Simulation summary

| crystal | symmetry | theory | formation energy [eV/atom] | experiment |
|---|---|---|---|---|
| Heusler Pd$_{2}$HfGa | - | optB86b-vdW | -0.73 | - |
| HoIr | Pm-3m | MS2 | -0.76 | formation enthalpy = -161 kJ/mol (298 K, high temperature calorimetry) |
| inverse spinel Fe$_{3}$O$_{4}$ | - | HSE06 | -1.73 | formation enthalpy = -1120 kJ/mol (298 K, thermochemical tables) |
| NaBO2 | R-3c | PBEsol | -2.29 | formation enthalpy = -976 kJ/mol (trigonal, 298 K) |
| phenakite (Be$_{2}$SiO$_{4}$) | - | LDA | -3.12 | formation enthalpy = -2149.3 kJ/mol (phenacite, 298 K) |
| defect stannite HgIn$_{2}$Te$_{4}$ | - | PBE0 | -0.44 | - |
| Ba2ZnV2O8 | P21/c | HSEsol | -2.75 | - |
| Cu3Au-type PdAu$_{3}$ | - | rVV10 | -0.07 | PdAu3 (alloy, Fm-3m): formation enthalpy = -32 kJ/mol (298 K, direct reaction calorimetry) |